orthorhombic CuInSeS in I2_12_12_1
functional: HSE06 hybrid DFT
computed band gap: 1.06 eV
measured: CuInSeS (I-42d): band gap 1.25 eV (powder, diffuse reflectance)

monoclinic RhAs2 (rhodium diarsenide) in P2_1/c
functional: HSE06 hybrid DFT
computed band gap: 0.72 eV
measured: optical gap 1.15 eV (300 K, direct)

monoclinic SiI2Cl in C2/m
functional: HSE06 hybrid DFT
computed band gap: 4.25 eV

Ni2Mo3O8 in P63mc
functional: r2SCAN+U
computed band gap: 2.25 eV
measured: band gap 1.7 eV (polar hexagonal A2Mo3O8 (kamiokite type), single crystal, optical transmittance)

monoclinic Mg5SeS4 in C2/m
functional: HSE06 hybrid DFT
computed band gap: 3.36 eV

tetragonal Rb2K5O2Br3 in I4/mmm
functional: HSE06 hybrid DFT
computed band gap: 2.13 eV

monoclinic (HI)(I2) in P2_1/c
functional: HSE06 hybrid DFT
computed band gap: 2.32 eV

MgScO(BO3) in Pmc21
functional: HSE06 hybrid DFT
computed band gap: 5.29 eV